Computed values

In experiments on unstrained Ag3SnP7 (P21/m), the volume is 19.82 Å³/atom (diffraction). At the PBEsol level, monoclinic Ag$_3$SnP$_7$ (No. 11) (+3% biaxial strain in the (001) plane) shows a cell volume per atom of 20 Å³ per atom.
According to SevenNet-l3i5 (machine-learned potential), trigonal WCrAl$_{10}$ (No. 149) has a cell volume per atom of 15 Å³ per atom.
In experiments on WSe2 (P63/mmc), the volume is 20.26 Å³/atom (diffraction). According to rev-vdW-DF2, 2H-tungsten(IV) selenide (No. 194) has a cell volume per atom of 21 Å³ per atom.
As measured, unstrained SiC (8-layer polytype, P63mc) has a volume of 10.34 Å³/atom (diffraction). According to EDIP (force field), 8H-SiC (P63mc) (-0.8% biaxial strain in the (10-10) plane) has a cell volume per atom of 10 Å³ per atom.
At the PBEsol level, Li6CSe (P-6m2) (remark: doubtful) shows a cell volume per atom of 13 Å³ per atom.
Experiment gives BaAs2 (Pc) a volume of 28.99 Å³/atom (diffraction). At the PET-MAD-S 1.6 (machine-learned potential) level, hexagonal BaAs$_2$ (No. 191) shows a cell volume per atom of 29 Å³ per atom.
At the PBEsol level, KLaTi2O6 (Pmm2) shows a cell volume per atom of 12 Å³ per atom.
According to PBEsol, rhombohedral AgLiTaNbO$_6$ (No. 146) has a cell volume per atom of 12 Å³ per atom.
According to PBEsol, cubic Ta$_2$MoHg (No. 225) (at 4 GPa) has a cell volume per atom of 17 Å³ per atom.
At the PBE level, hexagonal KCo$_2$Zn$_6$In$_3$ (No. 191) shows a cell volume per atom of 21 Å³ per atom.
At the rev-vdW-DF2 level, trigonal Ge$_2$SbGaTe$_5$ (No. 156) (+3% biaxial strain in the (0001) plane) shows a cell volume per atom of 29 Å³ per atom.
According to PBEsol, trigonal PdCu$_5$Sn$_6$ (No. 164) has a cell volume per atom of 18 Å³ per atom.
At the PBE level, monoclinic ordered Mg$_{0.5}$Zn$_{0.5}$O (No. 8) (Cm order with 50% unlike pairs) shows a cell volume per atom of 12 Å³ per atom.
At the PBEsol level, cubic ordered Ba$_{0.5}$Ca$_{0.5}$TiO$_3$ (No. 225) shows a cell volume per atom of 12 Å³ per atom.
Experimentally, RbF (Fm-3m) has a volume of 22.43 Å³/atom (diffraction). According to PBEsol+D3, rock-salt RbF (Fm-3m) has a cell volume per atom of 22 Å³ per atom.
At the MACE-MPA-0 (machine-learned potential) level, monoclinic CdMnTe$_2$ (No. 8) shows a cell volume per atom of 35 Å³ per atom.